Calculated properties

* In2GaAlS6 [P-6m2, no. 187], P = 2 GPa: HSE06@PBE calculated E_gap 1.18 eV
* ZrRu2Nb2N5 [Imm2, no. 44]: GGA-PBEsol electronic DOS in a window of about ±0.2 eV centered on the Fermi energy 0.499 states/eV per atom
* Ti3Co2Ni2Si5 [Pmm2, no. 25]: GGA-PBE electronic DOS in a window of about ±0.4 eV centered on the Fermi energy 0.397 states/eV per atom
* LuRe6Sn6 [P6/mmm, no. 191], -1.2% (0001) biaxial strain: GGA-PBEsol atomic volume 18.2 Å³ per atom
* ScNbO4 [P-4m2, no. 115], P = 2 GPa: GGA-PBE hole conductivity effective mass (directional harmonic mean) 1.373 m_0
* cristobalite-type BPO4 [I-4, no. 82]: BLYP polycrystalline shear modulus in the Voigt-Reuss-Hill approximation 61.16 GPa, Young's modulus (Voigt–Reuss–Hill average) 136.3 GPa, elastic stiffness c11 149.8 GPa, elastic stiffness c12 -35.85 GPa, elastic stiffness c13 43.43 GPa
* Sr2SbTaO6 [I4/m]: GGA-PBE (remark: without LO-TO splitting) highest Γ-point phonon frequency 737 cm^-1
* NaCl-type SnS, cell parameters taken from SnSe: vdW-DF-cx longitudinal wave velocity of the polycrystalline aggregate 3.909 km/s, transverse wave speed cT in a polycrystalline solid 2.365 km/s, Debye characteristic temperature from elastic data 257.9 K; vs observed: unstrained SnS (Pnma): longitudinal speed of sound = 3715 m/s (ultrasonic pulse echo), transverse speed of sound = 1701 m/s (ultrasonic pulse echo); unstrained SnS (orthorhombic layer, Pnma): Debye temperature = 300 K (calorimetric, three-dimensional Debye fit over narrow temperature range)
* cubic CaZrO3: GGA-PBEsol mass per unit volume 4.318 g/cm³, mean NN distance 2.220 Å, lattice constant a 4.101 Å, mean bond length between the Zr site and its 6 nearest neighbours 2.050 Å; vs observed: a = 4.02 Å (diffraction); CaZrO3 (perovskite type, Pnma): density = 4.621 g/cm³ (X-ray cell volume)
* Hf3ZrO8 [Amm2, no. 38]: HSE06@PBE calculated minimum direct band gap 6.514 eV
* GeSiO4 [Cmmm, no. 65], -2% uniaxial strain parallel to [001]: HSE06@PBE calculated E_gap 5.12 eV
* fluorite-type CoSi2 [Fm-3m, no. 225], P = 15 GPa: r²SCAN lowest optical phonon frequency at Γ (imaginary shown as negative) 386.3 cm^-1
* AlOF [Pmmn, no. 59]: LDA calculated minimum direct band gap 5.362 eV
* CdSnS2 [P4/nmm, no. 129]: LDA (remark: without LO-TO splitting) highest Γ-point phonon frequency 288 cm^-1
* Ba2AlTaO6 [P4/mmm]: SevenNet-0+D3(BJ) (machine-learned potential) ΔHf -3.08 eV per atom
* CdHgZnS3 [P3m1, no. 156]: GGA-PBE Debye characteristic temperature from elastic data 219.6 K
* In2GaP3 [Imm2, no. 44]: GW (G0W0@PBE) calculated E_gap 1.46 eV
* rock-salt TiC [Fm-3m, no. 225], P = 12 GPa: MEAM (force field) (remark: without LO-TO splitting) highest Γ-point phonon frequency 683 cm^-1
* Zn2SiO4 [I-42m, no. 121]: LDA hole conductivity effective mass (directional harmonic mean) 1.681 m_0
* BiSeI [Pnma, no. 62], cell parameters taken from BiSI: r2SCAN+D3(BJ) calculated minimum direct band gap 1.837 eV; vs observed: BiSeI (Pnma): smallest direct gap = 1.39 eV (film, room-temperature photoluminescence peak)
* LaPb2TaO6 [C2/m]: MACE-MPA-0 (machine-learned potential) atomic volume 15.8 Å³ per atom
* TiFe2Co2Ni7 [P-4m2, no. 115]: vdW-DF-cx electronic DOS in a window of about ±0.4 eV centered on the Fermi energy 0.843 states/eV per atom, spin polarization near the Fermi level -37.87 %, max. atomic spin moment ms 2.769 μ_B
* BaPbZr2O6 [P4/mmm, no. 123], +1% (001) biaxial strain, out-of-plane dimension fixed: HSE06@PBE calculated minimum direct band gap 4.832 eV
* InGaSSe [P3m1, no. 156], +1.2% (0001) biaxial strain: PBE+D3(BJ) energy relative to the unstrained structure 2.112 meV/atom, direction-averaged in-plane stress σip (positive for tension) 1.098 GPa
* Zn2Hg2Se3Te [Pm, no. 6], uniaxially strained by +2.4% along [100], zero transverse strain: GGA-PBEsol energy relative to the unstrained structure 4.663 meV/atom, uniaxial stress (+ tensile, − compressive) 2.292 GPa
* AuYTe2 [P3m1, no. 156]: PET-OMat-S (machine-learned potential) (remark: doubtful: it relaxed to a cell whose proportions differ from the given one's by over 8%) atomic volume 35.2 Å³ per atom
* W2SSe3, isolated sheet: GGA-PBEsol (remark: doubtful) IP 5.41 eV
* Ag2InSn [Cmmm], -1% biaxial strain in the (010) plane: r²SCAN (remark: doubtful) electronic DOS in a window of about ±0.2 eV centered on the Fermi energy 0.268 states/eV per atom
* CdHgSSe [P3m1, no. 156]: MACE-MPA-0 (machine-learned potential) polycrystalline shear modulus in the Voigt-Reuss-Hill approximation 13.74 GPa, Young's modulus (Voigt–Reuss–Hill average) 37.29 GPa, elastic stiffness c11 60.85 GPa, elastic stiffness c12 35.41 GPa, elastic stiffness c13 29.98 GPa, elastic stiffness c33 79.31 GPa
* B2 YAg: optB88-vdW atomic volume 24.0 Å³ per atom; vs observed: volume = 23.52 Å³/atom (diffraction)
* Mo3InS3 [P6_3/m, no. 176]: HSE03 calculated E_gap 0.00 eV
* Na4LiBr5 [I4/mmm, no. 139], +1% uniaxial strain parallel to [001]: r²SCAN atomic volume 25.4 Å³ per atom